DFT results

BeY2CaO5 (Pna21) / PBE0 / volume: 11.1 Å³/atom
BaLiP (P63/mmc) / DFT-HSE06 / energy of formation: -1.05 eV/atom
MoYO3 (Pnma) / r2SCANh / theoretical least direct gap: 2.53 eV / density: 6.38 g/cm³
tetragonal BiOI / G0W0@r2SCAN (with r2SCAN's spin-orbit coupling added) / theoretical least direct gap by G0W0 with spin-orbit coupling: 2.36 eV / theoretical excess of the least direct gap over the band gap by G0W0 with spin-orbit coupling: 0.05 eV
PbZn2SiAs4 (I-4), temperature: 900, bands: hse06, carriers: holes, doping: 19 / AMSET without the carriers' screening of phonons (r2SCAN's bands fitted to HSE06's, with spin-orbit coupling) / mobility of holes at 900 K by AMSET: 80 cm²/(V s) / mobility of holes at 900 K by AMSET along the second-best axis: 83 cm²/(V s) / share of polar phonons in the pure crystal's scattering of holes at 900 K: 85 % / rate at which polar phonons scatter holes in the pure crystal at 900 K: 38.4 per ps / mobility with 10¹⁹ holes per cm³ at 900 K by AMSET: 64 cm²/(V s) / conductivity with 10¹⁹ holes per cm³ at 900 K by AMSET: 104 S/cm
Au3NiLa3 (Imm2) / r2SCAN+rVV10 / energy of formation: -0.73 eV/atom
NbCo2B (P21/c), wavelength: 920, thickness: 10 / PBEsol, from the optical spectrum / plasma energy of the free electrons: 2.31 eV
CoZr2Se4 (C2/m) / r2SCAN+DMFT at 600 K with no U on the anions and a fixed double counting / daylight transmittance of a metal's 10 nm film by DMFT: 48 % / paramagnet's gap in DMFT's optics: 0.0 eV / weight of the conductivity under 0.5 eV by DMFT, as a share of the bands': 94 % / absorption coefficient at 5000 nm by DMFT: 26.4 per μm / reflectance at 5000 nm by DMFT: 87 % / solar absorptance of a flat surface by DMFT: 66.8 %
SnCd3Rb2P4 (Cm) / HSEsol / volume: 26.4 Å³/atom
AgCuSe2 (C2/m) / r2SCAN+rVV10 / volume: 19.9 Å³/atom
PdAs2O6 (P-31m) / r2SCAN+DMFT at 600 K with no U on the anions / photon energy at which an insulator's absorption reaches 5 per μm by DMFT: 1.9 eV / solar absorptance of an insulator's 200 nm film by DMFT: 32 % / absorption coefficient at 633 nm by DMFT: 5.2 per μm / reflectance at 633 nm by DMFT: 18 % / paramagnet's gap in DMFT's optics: 1.7 eV
NaLa2TaO6 (P21/c) / r2SCAN+rVV10 / volume: 13.7 Å³/atom
InMg2LiTe4 (I-42m) / DFT-r2SCAN / electronic permittivity by r2SCAN: 5.65
MnGa2O4 (Imma) / Boltzmann equation in the hybrid HSE06 (remark: without scattering by spins) / ratio of the best direction's lattice thermal conductivity to the worst's at 300 K by the Boltzmann equation in HSE06: 1.12 / lattice thermal conductivity in its worst direction at 300 K by the Boltzmann equation in HSE06: 15.26 W/(m K) / mean lattice thermal conductivity in HSE06 at 300 K: 16.26 W/(m K)
NiFe3P4 (Pm) / DFT-r2SCAN / largest atomic moment: 1.34 μB / magnetisation: 0.20 T / size of the spin polarisation at Fermi level: 30 % / lead of parallel spins over the best other order: -17 meV per magnetic atom
GaMg2CuTe4 (I-42m) / DFT-HSE06 / theoretical band gap: 1.90 eV
Sr4As2O (I4/mmm) / r2SCAN+rVV10 / energy of formation: -1.88 eV/atom
Zn2PtTi(110) (F-43m) / DFT-r2SCAN / work function: 4.45 eV
FePt8 (P-1) / DFT-r2SCAN / density: 19.82 g/cm³ / energy above competing phases: 36 meV/atom / cohesive energy: 5.70 eV/atom / states at Fermi level: 1.04 per eV per atom
MoPd7 (Fm-3m), (111) surface / DFT-r2SCAN / surface energy: 1.56 J/m2
SrGd2O4 (Pnma) / DFT-r2SCAN / largest atomic moment: 6.85 μB / magnetisation: 0.00 T / lead of parallel spins over the best other order: -3 meV per magnetic atom; vs observed: ordered moment 6.8 μB (for Gd, 1.6 K, powder neutron diffraction)
Cd3Se2S(33-1) (Cc) / r2SCAN+rVV10 / surface energy: 0.51 J/m2
Pd3CaSi2 (C2/m) / DFT-r2SCAN / bulk modulus: 127 GPa
Cs3Ag7 (Cmmm) / DFT-r2SCAN / resistivity at 300 K of a square wire 8 nm wide in r2SCAN, with any correction for spin-orbit coupling: 59.7 μΩ cm / Drude lifetime of the electrons at 300 K in r2SCAN, with any correction for spin-orbit coupling: 12.9 fs / phonon-limited resistivity at 77 K by Ziman's formula in r2SCAN, with any correction for spin-orbit coupling: 11.75 μΩ cm / plasma energy in r2SCAN, with any correction for spin-orbit coupling: 2.75 eV / rise of the phonon-limited resistivity with temperature at 300 K in r2SCAN, with any correction for spin-orbit coupling: 0.338 % per K / ratio of the highest to the lowest resistivity by direction: 1.93
In2MgN2 (R-3m) / strained cells' stresses (r2SCAN) / longitudinal modulus, as AMSET was given it: 199 GPa
NaBC (P63/mmc) / DFT-r2SCAN / electron-phonon coupling λ with 0.05 holes per atom in r2SCAN: 1.234 / logarithmic mean energy of the phonons that couple with 0.05 holes per atom in r2SCAN: 56.1 meV / superconducting temperature by anisotropic theory with 0.05 holes per atom in r2SCAN: 105.2 K / superconducting temperature with 0.05 holes per atom in r2SCAN: 64.8 K
Al3GaP4 (P-43m) / r2SCAN+rVV10 / density: 2.80 g/cm³ / energy above competing phases: 3 meV/atom / cohesive energy: 4.23 eV/atom
Cd4CaLi8 (I4/mmm) / DFT-r2SCAN / shear modulus: 12 GPa / Young's modulus: 32 GPa
AlBiTeO6 (P-31c) / Meep, on r2SCAN+rVV10 with the gap of HSE06 / efficiency of a flat lens's zone at 633 nm: 31.3 %
In3AlN4 (Pmn21) / DFT-r2SCAN / bulk modulus: 157 GPa
La6Ge2AsTe3 (C2/m) / r2SCAN+rVV10 / energy of formation: -1.65 eV/atom
AgCd2InS4 (I-42m) / r2SCAN+rVV10 / volume: 24.6 Å³/atom